First-principles data

[DD-RSH-CAM with spin-orbit coupling] SiTeS (P21/c): computed Eg^dir − Eg (DD-RSH-CAM) = 0.08 eV
[r²SCAN+U] V4MnNiO12 (P-1), (1-21) face: E_surf = 0.8 J/m2
[DFT-r2SCAN] Mn2EuO5 (Pbam), (100) face: work function = 4.5 eV
[DFT-r2SCAN] Cu2BiO4 (I41/a): volume per atom = 12 Å³ per atom
[DFT-r2SCAN] Mn2BiO6 (P-31m): heat of formation = -1.7 eV per atom
[DFT-r2SCAN] MnSc6Sb2 (P-62m), (10-10) face: work function = 3.4 eV
[DFT-r2SCAN] Sr6YRhB6O18 (R-3): density = 4.51 g cm⁻³, formation energy with respect to competing phases = -18 meV per atom, cohesion energy = 6.35 eV per atom
[DFT-r2SCAN] BaAg2F4 (I41/a): modulus of elasticity in shear = 9 GPa, E = 26 GPa
[DFT-r2SCAN] Li18AgTa17O36 (Amm2): modulus of elasticity in shear = 104 GPa, E = 258 GPa
[r²SCAN+U] Cr8AlY7Te8O48 (P-1): modulus of elasticity in shear = 79 GPa, E = 205 GPa
[r²SCAN+rVV10] Zn2Y (Fd-3m): heat of formation = -0.4 eV per atom; vs measured: Zn2Y (Imma): formation enthalpy = -143.8 kJ/mol, or -0.4968 eV/atom (powder, 298 K, zinc vapour pressure by dew point)
[a fit to the RPA's screening (on r²SCAN's bands)] Sc2(HPO3)3 (Pnma): range-separation parameter μ = 1.35 Å⁻¹
[DFT-r2SCAN] tetragonal Nb4N3, dilute Mo impurity: dilute heat of solution of Mo = 0.68 eV, solution energy of Mo referenced to its chemical potential at saturation = 0.69 eV, Mo solute misfit volume ΔV = -2.0 Å^3
[the study of a defect (r²SCAN, against HSE06's band edges)] Sn2BeMgP4 (I-4), Mg interstitial: mid-gap defect formation energy in the most favourable chemical-potential limit = 2.00 eV, energy to form the interstitial from its elemental reservoir at a mid-gap Fermi level = 0.78 eV
[r²SCAN+U, for its lowest face] Y2Mo4O15 (P21/c): γs = 0.40 J/m2, surface ionization energy = 8.47 eV
[the study of a defect in HSE06 (with r²SCAN's lattice and size correction)] 4H-Ge (P63/mmc), N on Ge's site: donor level below the CBM (HSE06) = 0.40 eV, EA − E_VBM of the defect (HSE06) = 0.47 eV, HSE06 energy separation between the deepest defect level and the nearest band edge = 0.17 eV